First-principles data

YAgAu2 (space group P4/mmm), on the lattice of YRhAu2 | TM | density of states within about 0.2 eV of the Fermi level 0.633 states/eV per atom | mean Fermi velocity 5.405 10⁵ m/s
In2Ga3N5 (space group R3m) | PET-OMAD-S (machine-learned potential) | volume 13.0 Å³ per atom
reidite (ZrSiO4), under an applied pressure of 15 GPa | DFT-HSE06 | calculated smallest direct gap 6.263 eV
cubic RhPSe (space group P2_13, cubic) | DFT-PBEsol | Poisson's ratio (Hill average) 0.250 | longitudinal speed of sound in a polycrystal 6.451 km/s | transverse speed of sound in a polycrystal 3.724 km/s | elastic Debye temperature 487.6 K
orthorhombic CaB2Se4 (space group Cccm, orthorhombic), fixed CaB2S4 cell | DFT-PBEsol (remark: without LO-TO splitting) | highest zone-center phonon 756 cm⁻¹
cubic Nb2Ru6B (space group Fm-3m, cubic) | r²SCAN+SOC | volume 13.7 Å³ per atom
rhombohedral NiCN2 (space group R-3m, rhombohedral), -1.5% isotropic strain within the (0001) plane | r²SCAN+rVV10 | volume 9.5 Å³ per atom; vs measured: unstrained NiCN2 (P63/mmc): volume 9.98 Å³/atom (293 K, diffraction)
4Hb-TaS2 (space group P63/mmc) | DFT (LDA) (remark: without LO-TO splitting) | highest zone-center phonon 398 cm⁻¹; vs measured: TaS2 (2H, P63/mmc): highest zone-centre phonon 400 cm⁻¹ (Raman spectroscopy)
cubic Ba2TiMnO6 (space group Fm-3m, cubic) | r²SCAN+rVV10 (remark: not the ground state) | calculated band gap 1.52 eV
trigonal ZrPt2S2Te4 (space group P3m1, trigonal) | r²SCAN+rVV10 | lowest optical phonon at the zone centre (negative if imaginary) 24.30 cm⁻¹
cubic ScAuZnAl (space group F-43m, cubic) | DFT-r2SCAN (remark: doubtful: two programs disagree under PBEsol) | electron-phonon coupling constant λ 0.607
monoclinic In3Ga3Sb2P4 (space group Cm, monoclinic), -0.8% isotropic strain within the (001) plane | DFT-r2SCAN (remark: without LO-TO splitting) | highest zone-center phonon 347 cm⁻¹
tetragonal Cd3Pt4Li (space group I4/mmm, tetragonal), fixed Cd3Pt4In cell | DFT-PBEsol (remark: without LO-TO splitting) | highest zone-center phonon 326 cm⁻¹
monoclinic Cd2Si2PSb2As (space group C2, monoclinic) | DFT-HSE06 | calculated band gap 0.97 eV
CsZnCdBO3Cl2 (space group R3) | DFT-PBEsol | electron effective mass 0.52 electron masses
monoclinic LiO8 (space group Cm, monoclinic), under an applied pressure of 3 GPa | DFT-HSE06 (remark: doubtful: it relaxed to a cell whose proportions differ from the given one's by over 8%) | density of states within about 0.2 eV of the Fermi level 0.147 states/eV per atom
tetragonal MgSc2Se4 (space group I-42m, tetragonal), fixed MgAl2Se4 cell | DFT-HSE06 | calculated band gap 2.81 eV; vs measured: unstrained MgSc2Se4 (Fd-3m): band gap 2.3 eV (powder, optical absorption)
ScAgGa (space group Imm2) | DFT-PBEsol | formation energy -0.50 eV per atom
rhombohedral Sc3In3HfSe8 (space group R-3m, rhombohedral) | PET-OMAD-S+D3(BJ) (machine-learned potential) | formation energy -1.20 eV per atom
orthorhombic Hg4SSeTe2 (space group Amm2, orthorhombic) | DFT-HSE06 | volume 31.4 Å³ per atom
Al5GaSn (space group P4/mmm) | PET-OMAD-S (machine-learned potential) | volume 19.0 Å³ per atom
hexagonal BaCuGe (space group P-6m2, hexagonal) | DFT-PBEsol (remark: doubtful: two programs disagree under PBEsol) | resistivity times mean free path, ρλ (along c) 65.19 10⁻¹⁶ Ω m²
cubic KSrMgIn (space group F-43m, cubic) | PET-OMat-S (machine-learned potential) | lowest optical phonon at the zone centre (negative if imaginary) 50.91 cm⁻¹
orthorhombic NiZnGa (space group Amm2, orthorhombic) | r²SCAN+rVV10 | volume 14.6 Å³ per atom